Calculated properties

Task: estimate the r2SCAN+U result for La$_{7}$Mo$_{7}$O$_{30}$ (lanthanum molybdenum oxide) in R$\bar{3}$, rhombohedral.
Answer: bulk modulus 115 GPa

Task: estimate the r2SCAN meta-GGA result for Cr$_{8}$GaGe$_{3}$C$_{4}$ in P$\bar{6}$m2, hexagonal.
Answer: bulk modulus 153 GPa

Q: What does r2SCAN meta-GGA give for cubic CdS in F$\bar{4}$3m, cubic?
A: The bulk modulus is 61 GPa.
In experiments on CdS (P63mc), the bulk modulus is 61.5 GPa.

Task: estimate the r2SCAN meta-GGA result for CsCuHfS$_{3}$ (cesium copper hafnium sulfide) in Cmcm, orthorhombic.
Answer: bulk modulus 45 GPa

Task: estimate the r2SCAN+rVV10 result for delafossite CuGaO$_{2}$.
Answer: bulk modulus 179 GPa
In experiments on it, the bulk modulus is 202 GPa (delafossite, powder).

Task: estimate the r2SCAN meta-GGA result for orthorhombic BiVO$_{4}$.
Answer: bulk modulus 89 GPa
In experiments on BiVO4 (C2/c), the bulk modulus is 150 GPa.

Task: estimate the r2SCAN+U result for Co$_{2}$VO$_{4}$ (cobalt vanadium oxide) in Pmn2$_{1}$, orthorhombic.
Answer: bulk modulus 171 GPa

Q: What does DFT (PBEsol) give for ThFe$_{2}$GeC in Cmcm, orthorhombic?
A: The bulk modulus is 186 GPa.